DFT-r2SCAN run on CoSnPb [P4/nbm], 2 + 2 superlattice finished: mass per unit volume = 11.01 g/cm^3, average nearest-neighbor distance ⟨d_NN⟩ = 2.734 angstrom, cell parameter a = 6.439 angstrom, lattice parameter c = 11.20 angstrom, mean interatomic distance between tin and its 15 nearest neighbouring atoms = 3.184 angstrom, mean interatomic distance between lead and its 15 nearest neighbouring atoms = 3.247 angstrom
DFT-r2SCAN run on galena (PbS) [No. 225] finished: longitudinal sound speed in the polycrystalline material = 3.680 km s⁻¹, v_t (polycrystal) = 2.080 km s⁻¹, θ_D from elastic constants = 230.6 K; vs measured: longitudinal speed of sound = 3.75 km/s (298 K), transverse speed of sound = 2.049 km/s (295 K, Voigt-Reuss-Hill average of measured elastic constants), Debye temperature = 229 K (rock salt, 300 K)
mBEEF run on ordered Ga0.5Al0.25In0.25O [No. 166], 2 + 2 superlattice (remark: doubtful: it includes the strain energy of another functional's geometry) finished: E_form = -1.73 eV per atom
DFT-PBEsol run on La4Pd4CuAg [Pmmm], 1 + 1 superlattice finished: E_form = -0.58 eV per atom